Calculated properties

Formula; Space group; Method; Volume [Å³/atom]; experiment
K2Se; Pnma, orthorhombic; r²SCAN+D4; 33.7; K2Se (Fm-3m): volume 37.69 Å³/atom (diffraction)
KAuS2; P4/mbm, tetragonal; SCAN; 24.5; -
Ba2Cu; P-3m1, trigonal; HISS+SOC; 51.0; -
Cs2Sr2PBi; P4mm; r²SCAN+D3(BJ); 43.5; -
TiTaW6; Amm2, orthorhombic; GGA-PBEsol; 15.8; -
LaAuO3; R-3c, rhombohedral; GGA-PBEsol; 13.6; LaAuO3 (Pbcm): volume 15.02 Å³/atom (diffraction)
YVO4; P4/nbm, tetragonal; GGA-PBEsol; 11.5; YVO4 (I41/amd): volume 13.28 Å³/atom (diffraction)
K2Na2SeTe; P4mm, tetragonal; PET-OMAD-S (machine-learned potential); 31.2; -